Calculated properties

r²SCAN predicts that HgIn2Se4 in P-42m, tetragonal has a volume per atom of 29.4 Å³ per atom. As measured, HgIn2Se4 (I-4) has a volume of 28.00 Å³/atom (diffraction).

HISS gives Ca2LaNi in P4mm a calculated band gap E_g of 0.00 eV.

r²SCAN gives Ag2MgGeS2Te2 in Fmm2 a formation energy of -0.44 eV atom⁻¹.

MACE-MPA-0+D3(BJ) (machine-learned potential) predicts that TeCl3 in Cm, monoclinic (pressurized to 2 GPa) has a lowest zone-center optical phonon frequency (negative if imaginary) of 24.05 1/cm.

PBEsol gives Cd5SSeTe3 in R3m, rhombohedral (ε_[0001] = +1.6%, uniaxial) a volume per atom of 31.1 Å³ per atom.

PBEsol predicts that GaB2As2Sb in P3m1, trigonal has a single-crystal elastic constant C13 of 38.58 GPa, a single-crystal elastic constant C33 of 232.9 GPa, a single-crystal elastic constant C44 of 59.31 GPa, a Voigt-Reuss-Hill Poisson ratio ν_VRH of 0.207, an empirical-model Hv of 10.49 GPa and a longitudinal acoustic velocity (polycrystalline average) of 5.790 km/s.

rVV10 gives ZrTe2 in R-3m (remark: without LO-TO splitting) an ω_max(Γ) of 208 1/cm.

PBEsol+DMFT predicts that Sr2CuO3 in Immm, orthorhombic ((001) in-plane biaxial strain of -1.2%) has a maximum PM-phase persistent d-shell moment of 0.161 Bohr magnetons, a max. instantaneous d moment of 0.767 Bohr magnetons and a quasiparticle mass enhancement 1/Z of 1.703.

HISS gives Ag2B in Fm-3m, cubic a calculated band gap E_g of 0.00 eV.

LDA predicts that CuInSSe in I212121, orthorhombic (ε_[001] = -2.25%, uniaxial) has a calculated band gap E_g of 0.00 eV. When unstrained CuInSSe (alloy, I-42d) is measured, the band gap is 1.2 eV.

HSE12s predicts that ZnPdP in F-43m (remark: without LO-TO splitting) has an ω_max(Γ) of 216 1/cm.

PBEsol gives Zr2CoGe in P21/m, monoclinic a Θ_D (elastic) of 356.7 K.

DD-r²SCANH gives Ba2SrH3O3Br3 in R3 a calculated band gap E_g of 7.14 eV.

HSE06 predicts that TiTa2Nb3 in P4/mmm, tetragonal (keeping the TiTa2Mo3 lattice) (remark: without LO-TO splitting) has an ω_max(Γ) of 232 1/cm.

HSE06 predicts that BaSr2La in P4/mmm, tetragonal (remark: doubtful: it includes the strain energy of another functional's geometry) has a formation energy of 0.13 eV atom⁻¹.

SevenNet-l3i5 (machine-learned potential) gives Cr6PdPtN2 in Fm-3m (+4.5% shear strain between [001] and [110]) a lowest zone-center optical phonon frequency (negative if imaginary) of -132.5 1/cm.

rev-vdW-DF2 predicts that BaPdCuGa in R3m (+1.5% biaxial strain in the (0001) plane) has a volume per atom of 24.1 Å³ per atom.

BEEF-vdW predicts that Cu3AuAg in C2/c, monoclinic has a formation energy of 0.04 eV atom⁻¹.

PET-OMAD-S (machine-learned potential) predicts that Co3Al2Ga in P-3m1, trigonal has a speed of sound (shear waves, polycrystal) of 3.633 km/s and a Θ_D (elastic) of 536.6 K.

PBEsol predicts that La2Br4ICl in Amm2 (+3.6% shear strain between [010] and [100]) has a lowest zone-center optical phonon frequency (negative if imaginary) of 49.38 1/cm, a mean clamped-ion dielectric constant of 4.420 and a n_avg (long-wavelength limit, mean over directions) of 2.102.

MACE-MPA-0 (machine-learned potential) gives TaVNb2W2C6 in Amm2, orthorhombic a volume per atom of 10.7 Å³ per atom.

r²SCAN+SOC gives V3P in Pm-3n a calculated band gap E_g of 0.00 eV.

PBEsol predicts that WRuCoCu in Pmmm, orthorhombic has a formation energy of 0.12 eV atom⁻¹.

r²SCAN gives CaNi2PdZn2 in P-3m1, trigonal a formation energy of -0.25 eV atom⁻¹.